Within PBE, L12 Fe3Pt (P = 9 GPa) (remark: doubtful) is found to have a net spin moment of 2.06 Bohr magnetons per atom. When Fe3Pt (Cu3Au (L1_2) type, ordered, Pm-3m) at ambient pressure is measured, the saturation moment per atom is 2.2 μB (extrapolated to 0 K, magnetization). Within PBEsol, Bi2FeAlO6 in R3, #146 (-1% (0001) biaxial strain) (remark: not the ground state) is found to have a largest local spin magnetic moment μ_spin of 3.923 μ_B, an E(ε) − E(0) of 2.618 meV atom⁻¹ and a mean in-plane stress (negative in compression) of -3.420 GPa. Within MACE-MPA-0 (machine-learned potential), YBiAl2O6 in P-3m1, #164 is found to have a lowest q = 0 optical phonon frequency ν_opt (minus sign if imaginary) of 75.41 cm^-1. Within LDA, Ti6AlInC2 in Pmma, #51 is found to have a mean density of states in a window of roughly ±0.4 eV centred on EF of 0.680 states/eV per atom. BaHfSi3O9 in P-6c2, #188 (+1.6% (0001) biaxial strain) was studied in BLYP, where its calculated VBM–CBM gap equals 4.66 eV. Within PBEsol, CrV4N5 in R-3m, #166 (P = 8 GPa) is found to have a volume per atom of 8.3 Å³/atom. AgAl in Pmmn, #59 (+1.2% (010) biaxial strain) was studied in PBE, where its longest center-to-vertex distance in the Ag coordination polyhedron equals 3.136 Å and its out-of-plane strain ε⊥ for the (010) orientation equals -1.607 %. Within HSEsol, a 2D slab of Ga2SeS is found to have a calculated lowest direct bandgap of 2.959 eV. TiO2 in P3121, #152 was studied in MACE-MPA-0 (machine-learned potential), where its volume per atom equals 19.7 Å³/atom. In experiments on TiO2 (P42/mnm), the volume is 10.41 Å³/atom (diffraction). kesterite Cu2HgSnS4 was studied in SevenNet-0 (machine-learned potential), where its volume per atom equals 22.0 Å³/atom. Within HSE06, Cu2NiSe3 in P-6m2 is found to have a calculated VBM–CBM gap of 0.00 eV. zincblende GaP (+3% shear, axes [110] and [001]) was studied in GW (G0W0 from PBE), where its calculated VBM–CBM gap equals 1.99 eV. In experiments on GaP (F-43m), the band gap is 2.25 eV (p-type). YRe2SiC in Cmcm, #63 was studied in PBEsol, where its volume per atom equals 15.3 Å³/atom. SrBi2O6 in P-31m (-1.5% uniaxial strain along [0001]) was studied in BLYP, where its lowest q = 0 optical phonon frequency ν_opt (minus sign if imaginary) equals 68.91 cm^-1. GdOBr in P4/nmm, #129 was studied in PBE+D3(BJ) (remark: without LO-TO splitting), where its highest phonon wavenumber at q = 0 (without LO–TO splitting) equals 498 cm^-1. Within r²SCAN+rVV10, ZnSiN2 in R3m, #160 ((10-10)-plane biaxial strain: +3%, cell clamped out of plane) is found to have an E(ε) − E(0) of 24.88 meV atom⁻¹ and a mean in-plane stress (negative in compression) of 11.77 GPa. ZrSiO4 in Cmmm, #65 was studied in LDA, where its volume per atom equals 10.1 Å³/atom. In the lab, ZrSiO4 (I41/amd) shows a volume of 10.88 Å³/atom (diffraction). NaMgSb in P4/nmm, #129 was studied in PBEsol (remark: without LO-TO splitting), where its highest phonon wavenumber at q = 0 (without LO–TO splitting) equals 280 cm^-1. Within PBE+D3(BJ), Cd3In in Immm (+0.8% uniaxial strain along [100]) is found to have a mean density of states in a window of roughly ±0.2 eV centred on EF of 0.344 states/eV per atom, a ⟨vF⟩ of 11.79 10⁵ m/s and a uniaxial stress σ (positive in tension) of 0.486 GPa. NaAg2 in Fd-3m was studied in r²SCAN+D4, where its mean density of states in a window of roughly ±0.2 eV centred on EF equals 0.285 states/eV per atom. Mg3ZnO4 in Pm-3m (+2.4% shear strain between [001] and [110]) was studied in rigid-ion Morse (force field), where its E(ε) − E(0) equals 1.851 meV atom⁻¹ and its stress in shear equals 2.626 GPa. Within PBE, Al4SbAs3 in P-43m, #215 is found to have a volume per atom of 25.1 Å³/atom. Sn2HfRuO6 in P4/mmm was studied in PBEsol, where its mean density of states in a window of roughly ±0.2 eV centred on EF equals 0.375 states/eV per atom, its spin polarization near the Fermi level equals 4.67 % and its largest local spin magnetic moment μ_spin equals 0.587 μ_B. Ga4AlP5 in Cm (+2% biaxial strain in the (001) plane) was studied in PBE, where its a-axis lattice constant equals 13.17 Å, its lattice constant b equals 3.972 Å, its unit cell dimension c equals 9.529 Å, its calculated density equals 3.575 g cm⁻³, its average distance from each atom to its closest neighbor equals 2.394 Å and its smallest first-neighbour distance of gallium equals 2.393 Å. Within MACE-MPA-0 (machine-learned potential), Sr2PdO3 in Immm (-1.5% biaxial strain in the (100) plane) is found to have a volume per atom of 15.3 Å³/atom. When unstrained Sr2PdO3 (Immm) is measured, the volume is 15.10 Å³/atom (diffraction). Within EAM (force field), NiAg in P4/mmm, #123 is found to have a Voigt–Reuss–Hill shear modulus of 37.53 GPa, a Hill Young's modulus EH of 102.5 GPa, an elastic constant C11 of 188.4 GPa, an elastic constant C12 of 80.03 GPa, an elastic constant C13 of 115.0 GPa and an elastic constant C33 of 147.2 GPa. akimotoite (MgSiO3) in R-3, #148 was studied in rigid-ion Morse (force field), where its energy relative to the Pbcn phase equals 158.4 meV atom⁻¹. Within r²SCAN+rVV10, Ca2SrP2O8 in R-3m, #166 ([0001] axis strained uniaxially by +2.4%) is found to have a calculated lowest direct bandgap of 6.093 eV. CaMnBi2 in P4/nmm (-1% biaxial strain in the (110) plane) was studied in PBEsol, where its net spin moment equals 0.00 Bohr magnetons per atom. rhombohedral BaTiO3 was studied in LDA (remark: without LO-TO splitting), where its highest phonon wavenumber at q = 0 (without LO–TO splitting) equals 511 cm^-1. In experiments on it, the highest zone-centre phonon is 522 cm⁻¹ (single crystal, Raman scattering). Within MACE-MPA-0 (machine-learned potential), Sn2Ge7Si in R3m, #160 is found to have a Voigt–Reuss–Hill shear modulus of 28.95 GPa, a Hill Young's modulus EH of 75.35 GPa, an elastic constant C11 of 107.6 GPa, an elastic constant C12 of 44.76 GPa, an elastic constant C13 of 36.75 GPa and an elastic constant C33 of 117.3 GPa. A 2D slab of GaSe was studied in PBEsol+D3, where its E_vac − E_VBM equals 5.78 eV.